{"compound": "MgGeO₂", "space_group": "R3̄m, #166", "method": "DFT (PBEsol)", "CBM effective mass [m0]": 0.50}
{"compound": "Ag₂AlGaTe₄", "space_group": "I4̄, #82", "method": "DFT (PBEsol)", "CBM effective mass [m0]": 0.07}
{"compound": "GaBP₂", "space_group": "P3m1, #156", "system": "under biaxial strain of +3.6% in the (0001) plane, other dimensions fixed", "method": "DFT (PBEsol)", "remark": "doubtful", "CBM effective mass [m0]": 0.33}
{"compound": "ZnCS₃", "space_group": "R3̄c, #167", "method": "mBJ", "CBM effective mass [m0]": 0.58}
{"compound": "beta-sodium azide", "system": "under uniaxial strain of +1% in the [112̄0] direction", "method": "PBEsol+D3(BJ)", "remark": "doubtful", "CBM effective mass [m0]": 1.51}
{"compound": "BaCu₂Se₂", "space_group": "I4/mmm, #139", "system": "under biaxial strain of -1.5% in the (001) plane, other dimensions fixed", "method": "DFT (PBEsol)", "remark": "doubtful: the gap is so narrow that the bands may be inverted", "CBM effective mass [m0]": 0.11}
{"compound": "2H-zinc monosulfide", "method": "DFT (PBE)", "CBM effective mass [m0]": 0.18, "experiment": "electron mass = 0.28 m_e (experimental value quoted from Madelung's 1992 compilation)"}
{"compound": "LiF (lithium fluoride)", "space_group": "Fm3̄m, #225", "system": "under uniaxial strain of +0.5% in the [001] direction", "method": "WC", "CBM effective mass [m0]": 0.89}